Simulation summary

KCdI3 [Pm-3m], at 6 GPa | PBEsol | density of states within about 0.2 eV of the Fermi level 0.186 states/eV per atom
monoclinic InAlO3 [No. 12] | PBEsol | formation energy -2.29 eV/atom
rhombohedral LaGaO3 [R-3c], +0.75% biaxial strain in the (0001) plane | PBEsol (remark: without LO-TO splitting) | highest zone-center phonon 681 cm-1
orthorhombic ScLuAl2O6 [No. 51] | SevenNet-0 (machine-learned potential) | formation energy -3.29 eV/atom
L12 CuAu3 | PBE | lowest optical phonon at the zone centre (negative if imaginary) 78.05 cm⁻¹
trigonal AgCuIn [No. 156] | SevenNet-l3i5 (machine-learned potential) (remark: without LO-TO splitting) | highest zone-center phonon 158 cm-1
B20 AlPt [P213] | PBEsol | formation energy -1.06 eV/atom [experiment: formation enthalpy -47.95 kcal/mol, or -1.04 eV/atom (298 K)]
orthorhombic K2AuAs [No. 63], (001)-plane biaxial strain: +1% | GLLB-SC (remark: doubtful) | hole mass (harmonic mean over directions) 2.065 m_e
antifluorite Mg2Pb, -1.5% strain applied along the [001] axis | PBEsol | volume 26.4 Å³/atom [experiment: unstrained Mg2Pb (Fm-3m): volume 26.38 Å³/atom (293 K, diffraction)]
TiS [P-6m2], +2% uniaxial strain along [0001], other dimensions held | PBE (remark: doubtful) | density of states within about 0.2 eV of the Fermi level 0.197 states/eV per atom
β-Sn3N4 [P63/m] | mBJ | electron effective mass 0.17 m_e
MoTe2 [P21/m], +3% biaxial strain in the (001) plane | PBE+D3(BJ) | lattice constant a 6.527 Å | lattice constant b 3.573 Å | lattice constant c 12.92 Å | density 7.759 g/cm³ | mean distance to the nearest neighbour 2.735 Å | shortest distance from Mo to its first shell of neighbours 2.698 Å [experiment: MoTe2 (monoclinic 1T', P21/m): a = 6.335, b = 3.471, c = 13.853 Å (powder, 300 K, X-ray pair distribution function refinement, on the paper's own axes); unstrained MoTe2 (β, monoclinic, P21/m): density 7.67 g/cm³]
LiNbO3 [R3m] | AM05 | volume 12.4 Å³/atom [experiment: LiNbO3 (R3c): volume 10.62 Å³/atom (300 K, diffraction)]
tetragonal TiWAl6 [No. 123] | EAM (force field) (remark: doubtful: it relaxed to a cell whose proportions differ from the given one's by over 8%) | volume 16.8 Å³/atom
monoclinic ordered Ge0.75Si0.25O2 [No. 3], +3% strain applied along the [100] axis | HSE06@PBE | computed band gap 3.82 eV
tetragonal Cs2NaBiI6 [No. 123], ordered, space group P4/mmm, 67% unlike pairs | HSE06 | computed band gap 1.33 eV
orthorhombic Fe2PtPdNi4 [No. 47] | PET-OMat-S (machine-learned potential) (remark: without LO-TO splitting) | highest zone-center phonon 245 cm-1
HfSi2CGe2 [P3m1] | PBEsol | formation energy 0.14 eV/atom
orthorhombic BaSrTi2O6 [No. 38], (001)-plane biaxial strain: +1.2% | rigid-ion Morse (force field) (remark: doubtful; without LO-TO splitting) | highest zone-center phonon 689 cm-1
AgPb4O4Cl, 2D slab, biaxial in-plane strain ε = +1% | HSE06 | electron affinity 2.53 eV
monoclinic ordered CdS0.5Se0.5 [No. 6], -1% strain applied along the [100] axis | PET-MAD-S 1.6 (machine-learned potential) | energy relative to the unstrained cell 0.383 meV/atom | uniaxial stress, positive in tension -0.450 GPa
orthorhombic Ba2WO5 [No. 62] | HSE06@PBE | computed band gap 4.50 eV [experiment: band gap 3.9 eV (powder, UV-vis diffuse reflectance)]
CaC2-type BaO2, (110)-plane biaxial strain: +2% | PBE | strain normal to the (110) plane -1.203 %
Mg3Sb2 [P-3m1] | PBE | elastic constant C44 13.45 GPa | Poisson's ratio (Hill average) 0.326 | longitudinal speed of sound in a polycrystal 4.032 km/s | transverse speed of sound in a polycrystal 2.046 km/s | elastic Debye temperature 228.7 K [experiment: longitudinal speed of sound 3.79 km/s, transverse speed of sound 1.98 km/s, Debye temperature 241 K (single crystal, calorimetric, T^3 term of low-temperature heat capacity)]
tetragonal AsNbO4 [No. 115], with the lattice vectors of SbNbO4 | LDA | computed band gap 0.00 eV
rhombohedral MnSe [No. 166] | PBEsol | volume 18.6 Å³/atom [experiment: MnSe (P63mc): volume 24.70 Å³/atom (diffraction)]
monoclinic Mo4S6SeTe [No. 6] | GLLB-SC | hole mass (harmonic mean over directions) 0.899 m_e
tetragonal Ba2ZrTiO6 [No. 123] | PBE | volume 14.1 Å³/atom
CdSeMoO6, sheet, +1% biaxial strain in its plane | HSE06@PBE | computed band gap 5.04 eV
SiGe [P3m1], +3% biaxial strain in the (0001) plane | Tersoff (force field) | lowest optical phonon at the zone centre (negative if imaginary) 74.09 cm⁻¹
tetragonal ordered Zr0.75Hf0.25O2 [No. 115] | PBEsol (remark: without LO-TO splitting) | highest zone-center phonon 652 cm-1
hexagonal MoSSe [No. 186], (0001)-plane biaxial strain: +2.4% | PBE+D3(BJ) (remark: without LO-TO splitting) | highest zone-center phonon 428 cm-1 [experiment: MoSSe (Janus 2H-type monolayer, P3m1): highest zone-centre phonon 441 cm⁻¹ (monolayer, 298 K, Raman)]